Calculated properties

When the C3 Ta2 V1(010) surface (C2/c) (9.3 Å film) is calculated with PBEsol, the mean nearest-neighbour distance is 2.106 Å, the z$_{max}$ − z$_{min}$ of the slab's atomic positions is 7.781 Å and the minimum interatomic distance is 1.998 Å. When Ca3BN3 (P4/mmm) is calculated with SevenNet-l3i5 (machine-learned potential), the average volume per atom is 14.9 Å3/atom. In the lab, it shows a volume of 14.78 Å³/atom (diffraction). We ran HSE06@PBE on a nanosheet of 2H β-GaSe (3 layers) and found that its theoretical direct gap E$_{g}$,dir is 2.144 eV. Experimentally, bulk GaSe (P63/mmc) has a smallest direct gap of 1.97 eV (powder, diffuse reflectance). When the (10-10) surface of MgCaO2 (R-3m) (5.5 Å film) is calculated with PBEsol, the E$_{vac}$ − E$_{VBM}$ is 4.51 eV. When Nb1 O8 Sc2 Ta1 (P2) is calculated with PBEsol, the ΔE$_{mix}$ vs. P2/c ScTaO$_{4}$ and P2/c ScNbO$_{4}$ is 0.022 meV per atom. When ScZrGa2 (Pmmm) is calculated with PBEsol, the formation energy per atom is -0.59 eV atom⁻¹. When the cubic AlN(110) surface (F-43m) (15.5 Å film) is calculated with HSE06, the electron affinity (EA) is 2.45 eV. Measurements on AlN (wurtzite, P63mc) find an electron affinity of 1.9 eV (298 K). We ran revPBE+D3 on a nanosheet of Al4 S1 Se1 Te2 (remark: doubtful) and found that its electron affinity (EA) is 3.38 eV. We ran PBEsol on Ac4 Br1 Cl3 O4 (I4mm) and found that its Hill shear modulus is 33.57 GPa, its E$_{Hill}$ is 86.85 GPa, its highest Gamma-point phonon wavenumber of the calculated cell is 487.1 cm⁻¹, its ΔE$_{mix}$ vs. P4/nmm AcOCl and P4/nmm AcOBr is 5.152 meV per atom, its Poisson's ratio from the Hill-averaged bulk and shear moduli is 0.294 and its longitudinal sound speed in the polycrystalline material is 3.902 km/s. When Th2SeS5 (Pm) is calculated with r²SCAN+rVV10, the m$_{e}$* is 0.56 m_0. When O6 Sn1 Sr2 Ti1 (Fm-3m) is calculated with LDA, the direction-averaged optical dielectric constant is 4.884. When a neutral sulfur antisite on the molybdenum site (S$_\text{Mo}$) in Mo1 S2 Se2 W1 (P-6m2) (24-atom cell, from the pure elements) is calculated with PBE (remark: doubtful: it includes the strain energy of another functional's geometry), the ΔE$_{f}$ is 5.40 eV. When the (10-10) surface of CuAl3 (P-3m1) (4.8 Å film) is calculated with PBE (remark: doubtful: the k-mesh, or the interpolation on it, may be too coarse), the density of electronic states g(E) within roughly 0.2 eV on either side of the Fermi level is 0.209 states/eV per atom. When the marcasite-type RuAs$_{2}$(100) surface (Pnnm) (5.5 Å film) is calculated with r2SCAN, the theoretical band gap E$_{g}$ is 0.00 eV. As measured, bulk RuAs2 (Pnnm) has a band gap of 0.69 eV (powder, temperature-dependent resistivity). We ran r²SCAN+rVV10 on a slab cut parallel to the (11-20) plane of ordered Mg$_{0.5}$Zn$_{0.5}$O (about 8 Å thick ({110} on the underlying cubic axes), with Sn for the outermost Mg) and found that its electron affinity (EA) is 3.43 eV. We ran PBE on a lanthanum substitutional on calcium (La$_\text{Ca}$) in Ca1 In2 (P6$_{3}$/mmc) (1 in 12) and found that its density of electronic states g(E) within roughly 0.4 eV on either side of the Fermi level is 0.251 states/eV per atom. When the O4 Ti1 V1(100) surface (P-42$_{1}$m) (6.8 Å film) is calculated with MACE-MPA-0 (machine-learned potential), the surface energy γ is 0.66 J/m². When C1 Nb1 Ti1 (P3m1) is calculated with PET-OMAD-S (machine-learned potential), the average volume per atom is 13.3 Å3/atom. When Al1 C1 Nb1 Ti1 (P-6m2) is calculated with MACE-MPA-0 (machine-learned potential), the compression modulus is 151 GPa. In the lab, Al1 C1 Nb1 Ti1 (alloy, P63/mmc) shows a bulk modulus of 183 GPa (synchrotron XRD in diamond anvil cell). We ran PBEsol on the (100) surface of MgW (Cmmm) (11.8 Å film) and found that its vacuum work function is 3.67 eV. We ran PBEsol on the (10-10) surface of RhCo (R-3m) (4.6 Å film) (remark: doubtful: it includes the strain energy of another functional's geometry) and found that its surface energy γ is 2.81 J/m². We ran HSE06@PBE on a nanosheet of Bi1 Sb1 Te3 (P2$_{1}$/m) (2 layers) and found that its electron affinity (EA) is 4.16 eV. When the Al1 Co1 Ni1(11-20) surface (P3m1) (3.9 Å film) is calculated with PBEsol, the density of electronic states g(E) within roughly 0.2 eV on either side of the Fermi level is 1.304 states/eV per atom, the spin polarisation near the Fermi level is -44.98 % and the highest spin moment of any atom is 1.552 Bohr magnetons. When an iodine substitutional on selenium (I$_\text{Se}$) in Hg3 Se1 Te2 (I-4m2) (1 in 5) is calculated with PBEsol, the theoretical electronic gap between occupied and empty levels is 0.000 eV. We ran PBE on a neutral Mo vacancy in WMoSi4 (Pmmn) (24-atom cell) (remark: doubtful: the average over energy may be far from the value at the Fermi level itself, and can even change the other way) and found that its density of electronic states g(E) within roughly 0.4 eV on either side of the Fermi level is 0.163 states/eV per atom. When F4 Na2 Pd1 (P2$_{1}$/c) is calculated with r2SCAN, the average volume per atom is 13.6 Å3/atom. When a neutral silicon-site vacancy (V$_\text{Si}$) (site 3 of 4) in Ni1 Pd2 Pt1 Si4 (Pm) (32-atom cell) is calculated with PBE, the density of electronic states g(E) within roughly 0.4 eV on either side of the Fermi level is 0.283 states/eV per atom. When the rutile GeO$_{2}$(110) surface (P4$_{2}$/mnm) (6.3 Å film) is calculated with revPBE+D3, the electron affinity (EA) is 6.09 eV. When a neutral Si vacancy (next to 4 Si, 3 Ti and 1 Zr) in ZrTi3Si8 (Amm2) (36-atom cell) is calculated with PBEsol, the density of electronic states g(E) within roughly 0.4 eV on either side of the Fermi level is 0.300 states/eV per atom. When a nanosheet of S2 Se4 Sn3 (Cm) (1 layer) is calculated with PBEsol, the theoretical band gap E$_{g}$ is 0.79 eV. We ran WC on ordered Cd$_{0.25}$Hg$_{0.75}$Se (P-43m) and found that its Hill shear modulus is 11.61 GPa, its E$_{Hill}$ is 32.53 GPa, its ΔE$_{mix}$ vs. F-43m HgSe and F-43m CdSe is 3.983 meV per atom, its polycrystalline transverse sound velocity is 1.258 km/s and its Debye temperature from elastic constants is 137.8 K. When the Rh3 Si2(0001) surface (P-3m1) (20.2 Å film) is calculated with PBEsol, the surface energy γ is 1.91 J/m².